Crystal, Space group, Case, Method, Remark, Result, measured
Cr-Tl compound Cr2Tl, I4/mmm, -, r²SCAN, -, lowest optical phonon frequency at Γ (imaginary shown as negative) 125.1 cm⁻¹, -
HfZrTi2S8 (hafnium zirconium titanium sulfide), C2/m, -, r2SCAN+rVV10, doubtful: it includes the strain energy of another functional's geometry, ΔHf -1.70 eV/atom, -
stannite Cu2CdSnS4, I-42m, on the lattice of Cu2ZnSnS4, HSE, -, calculated Eg (direct) 1.137 eV, "unstrained Cu2CdSnS4 (tetragonal, I-42m): band gap 1.38 eV"
beta-MoSi2, P6222, "+2.4% uniaxial strain along [1-100], other dimensions held", PET-OMAD-S (machine-learned potential), without LO-TO splitting, ω_max(Γ) 396 cm⁻¹, unstrained MoSi2 (I4/mmm): highest zone-centre phonon 440 cm⁻¹ (Raman scattering)
Pb2ZrTiO6 (lead zirconium titanium oxide), P4/mmm, -, GGA-PBE, -, lowest optical phonon frequency at Γ (imaginary shown as negative) -234.7 cm⁻¹; average high-frequency dielectric constant 7.492, "PbZr0.5Ti0.5O3 (perovskite, P4mm): electronic permittivity 5.64 (film, spectroscopic ellipsometry)"
PbSSnTe, R3m, at 2 GPa, GGA-PBE, -, a-axis lattice constant 4.332 Å; lattice parameter c 21.17 Å; crystallographic density Dx 7.030 g cm⁻³; average nearest-neighbor distance ⟨dNN⟩ 2.993 Å; distance from tin to the closest atom in its first coordination shell 2.923 Å; largest Sn–ligand distance in the first coordination shell 3.134 Å, -
ordered W0.75Mo0.25O3, I4mm, at 6 GPa, GGA-PBE, -, calculated bandgap energy 0.45 eV, -
S7SeVW3, P3m1, -, GGA-PBE, doubtful: it includes the strain energy of another functional's geometry, ΔHf -0.83 eV/atom, -
Sc-Cu compound ScCu2, I4/mmm, (001) in-plane biaxial strain of +1.6%, r²SCAN, without LO-TO splitting, ω_max(Γ) 266 cm⁻¹, -
O4SiTe, Cmmm, -, GGA-PBE, -, direction-averaged hole mass mh (harmonic mean) 0.507 mₑ, -
Ag-Cu-In compound Ag3CuIn4, Pmm2, (001) in-plane biaxial strain of -0.75%, LDA, -, electronic density of states near the Fermi level (within about 0.2 eV) 0.352 states/eV per atom, -
Ag-Cu-Al compound AgCuAl2, P-6m2, (10-10) in-plane biaxial strain of +1%, EAM (force field), -, energy difference ΔE with respect to the unstrained lattice 1.274 meV/atom; mean in-plane stress σ∥ (positive = tensile) 1.282 GPa, -
Co-Ni-Cu compound CoNiCu, I4mm, -, LDA, -, net magnetization 0.66 Bohr magnetons per atom, -
Sb4SeTe5, P1, +0.5% biaxial strain in the (010) plane, LDA, -, V/N 30.6 Å³/atom, -
Dy-Fe-Co compound DyFeCo4, P-6m2, -, GGA-PBEsol, doubtful, electronic density of states near the Fermi level (within about 0.2 eV) 2.057 states/eV per atom, -
C2HfSi, P3m1, -, GGA-PBEsol, doubtful, average high-frequency dielectric constant 14.25; orientationally averaged refractive index in the long-wavelength limit 3.775, -
BiSbSeTe2, C2/m, "+3% biaxial strain in the (100) plane, other dimensions held", PBE+D3(BJ), -, average nearest-neighbor distance ⟨dNN⟩ 3.013 Å; distance from tellurium to the closest atom in its first coordination shell 2.978 Å; largest Te–ligand distance in the first coordination shell 3.119 Å, -
TiSi (titanium silicide), Cmmm, (010) in-plane biaxial strain of +4.5%, RPBE, -, lowest optical phonon frequency at Γ (imaginary shown as negative) 184.3 cm⁻¹, -
VTi3Si4, Pmmm, +0.5% biaxial strain in the (001) plane, r²SCAN, -, V/N 14.1 Å³/atom, -
Ta2O5 (tantalum oxide), Pmm2, at 10 GPa, LDA, -, a-axis lattice constant 3.759 Å; cell length b 7.107 Å; lattice parameter c 6.111 Å; crystallographic density Dx 8.990 g cm⁻³; average nearest-neighbor distance ⟨dNN⟩ 1.907 Å; distance from oxygen to the closest atom in its first coordination shell 1.893 Å, Ta2O5 (phase not stated) at ambient pressure: density 8.2 g/cm³ (given as specific gravity)
ordered Al1.5Ga0.5Se3, R3, -, PBE0@PBE, -, calculated bandgap energy 2.13 eV, -
LiBiO2 (lithium bismuth oxide), P4mm, -, GGA-PBE, -, calculated bandgap energy 1.47 eV, -
YRu3Si2, P6/mmm, -, GGA-PBE, "doubtful: the k-mesh, or the interpolation on it, may be too coarse", electronic density of states near the Fermi level (within about 0.2 eV) 0.926 states/eV per atom, -
rutile TiO2, P42/mnm, -, HSEsol, -, calculated Eg (direct) 3.280 eV, smallest direct gap 3.2 eV (rutile)
SrRuO3, Imma, +1.5% biaxial strain in the (001) plane, r²SCAN, -, net magnetization 0.40 Bohr magnetons per atom, "unstrained SrRuO3 (orthorhombic distorted perovskite (GdFeO3 type), Pnma): saturation moment per atom 0.28 μB (high-field magnetization)"
Ni3S4, Fd-3m, -1.5% uniaxial strain along [111], GGA-PBEsol, -, electronic density of states near the Fermi level (within about 0.4 eV) 0.606 states/eV per atom; energy difference ΔE with respect to the unstrained lattice 1.399 meV/atom; axial stress under uniaxial loading (tensile positive) -1.967 GPa, -
ordered In1.5Al0.5O3, R3, -, GGA-PBE, -, CBM effective mass 0.22 mₑ, -
O2SSnSr, P4/mmm, -, r²SCAN, doubtful, electronic density of states near the Fermi level (within about 0.2 eV) 0.026 states/eV per atom, -
TiV3O6 (titanium vanadium oxide), R3, (0001) in-plane biaxial strain of -0.5%, GGA-PBEsol, -, density of states at the Fermi energy 0.584 states/eV per atom; spin polarization near the Fermi level 40.04 %; largest single-site spin moment (m_max) 1.185 Bohr magnetons; energy difference ΔE with respect to the unstrained lattice 0.456 meV/atom; mean in-plane stress σ∥ (positive = tensile) -1.486 GPa, -
Mg3Al2N4 (magnesium aluminum nitride), C2/c, uniaxial strain ε = -3% along [001], PBE+D3(BJ), -, energy difference ΔE with respect to the unstrained lattice 3.764 meV/atom; axial stress under uniaxial loading (tensile positive) -3.502 GPa, -
CdIn2Se4 (cadmium indium selenide), I-42m, -, GGA-PBEsol, doubtful: it includes the strain energy of another functional's geometry, ΔHf -0.52 eV/atom, -
SSeW, -, "2D slab, -1.6% equibiaxial in-plane strain", CHGNet 0.3.0 (machine-learned potential), -, lowest optical phonon frequency at Γ (imaginary shown as negative) 155.7 cm⁻¹, -